Computed values

beta-silicon nitride by GGA-PBEsol (remark: without LO-TO splitting) → highest zone-center phonon frequency 1041 cm-1; vs experiment: highest zone-centre phonon = 1047 cm⁻¹ (Raman)
tetragonal Si3C (P-4m2), +2.4% biaxial strain in the (001) plane by SevenNet-0 (machine-learned potential) (remark: doubtful: it relaxed to a cell whose proportions differ from the given one's by over 8%; without LO-TO splitting) → highest zone-center phonon frequency 591 cm-1
ordered In0.5Ga0.5Te, 2D form by DFT-LDA (remark: without LO-TO splitting) → highest zone-center phonon frequency 254 cm-1
B2 cobalt aluminide, -0.5% biaxial strain in the (001) plane by DFT-LDA (remark: without LO-TO splitting) → highest zone-center phonon frequency 354 cm-1
tetragonal lithium iron phosphide (LiFeP) (P4/nmm) by vdW-DF2 (remark: without LO-TO splitting) → highest zone-center phonon frequency 381 cm-1
tetragonal hafnia (P42/nmc), +3% uniaxial strain along [100] by DFT-LDA (remark: without LO-TO splitting) → highest zone-center phonon frequency 681 cm-1; vs experiment: unstrained HfO2 (P21/c): highest zone-centre phonon = 773 cm⁻¹ (Raman scattering)
orthorhombic ordered AlP0.75As0.25 (Amm2) by GFN1-xTB (tight binding) (remark: without LO-TO splitting) → highest zone-center phonon frequency 384 cm-1
cubic cesium lead fluoride, +1% uniaxial strain along [001], other dimensions held by CHGNet 0.3.0+D3(BJ) (machine-learned potential) (remark: without LO-TO splitting) → highest zone-center phonon frequency 162 cm-1
orthorhombic ordered Si0.5Sn0.5 (Pmma), +0.75% biaxial strain in the (001) plane by GFN1-xTB (tight binding) (remark: without LO-TO splitting) → highest zone-center phonon frequency 455 cm-1
Bi2O2Te (I4/mmm) by GGA-PBE (remark: without LO-TO splitting) → highest zone-center phonon frequency 382 cm-1
tetragonal Pb3Mg3S2Se4 (P4mm) by PET-MAD-S 1.6 (machine-learned potential) (remark: without LO-TO splitting) → highest zone-center phonon frequency 353 cm-1
ScTiN2 (P4/mmm), at 15 GPa by r2SCAN meta-GGA (remark: without LO-TO splitting) → highest zone-center phonon frequency 652 cm-1
tetragonal ordered CdS0.5Se0.5 (P4/mmm), +1.6% uniaxial strain along [001], other dimensions held by PBEsol+SOC (remark: without LO-TO splitting) → highest zone-center phonon frequency 184 cm-1
cubic intermetallic YPdSn (F-43m) by GGA-PBEsol (remark: without LO-TO splitting) → highest zone-center phonon frequency 169 cm-1
Mn2ZrSnO6 (R3) by rigid-ion Morse (force field) (remark: without LO-TO splitting) → highest zone-center phonon frequency 837 cm-1
tetragonal ordered Sn0.5Ge0.5S (P4/mmm) by PET-MAD-S 1.6 (machine-learned potential) (remark: without LO-TO splitting) → highest zone-center phonon frequency 118 cm-1
YScN2 (P4/mmm), +5.4% shear strain between [001] and [110] by MACE-MPA-0 (machine-learned potential) (remark: without LO-TO splitting) → highest zone-center phonon frequency 516 cm-1
indium monoselenide, 2D form by PET-OMat-S (machine-learned potential) (remark: without LO-TO splitting) → highest zone-center phonon frequency 216 cm-1
RuIrCuPt (P4mm) by SevenNet-l3i5 (machine-learned potential) (remark: without LO-TO splitting) → highest zone-center phonon frequency 213 cm-1
rhombohedral barium bismuth tantalum sulfide (Ba2BiTaS6) (R-3) by PET-OMat-S (machine-learned potential) (remark: without LO-TO splitting) → highest zone-center phonon frequency 391 cm-1
tetragonal niobium tungsten oxide (NbWO5) (I4mm) by SevenNet-l3i5 (machine-learned potential) (remark: without LO-TO splitting) → highest zone-center phonon frequency 800 cm-1
Mg3Y2Sb4 (P-43m) by MACE-MPA-0 (machine-learned potential) (remark: without LO-TO splitting) → highest zone-center phonon frequency 232 cm-1
WSeTe (P-3m1), +2% biaxial strain in the (0001) plane by rev-vdW-DF2 (remark: without LO-TO splitting) → highest zone-center phonon frequency 269 cm-1
4H-germanium (P63/mmc), -4.5% biaxial strain in the (0001) plane by PET-OMAD-S (machine-learned potential) (remark: without LO-TO splitting) → highest zone-center phonon frequency 306 cm-1; vs experiment: unstrained Ge (diamond, Fd-3m): highest zone-centre phonon = 300.7 cm⁻¹ (single crystal, 298 K, Raman scattering)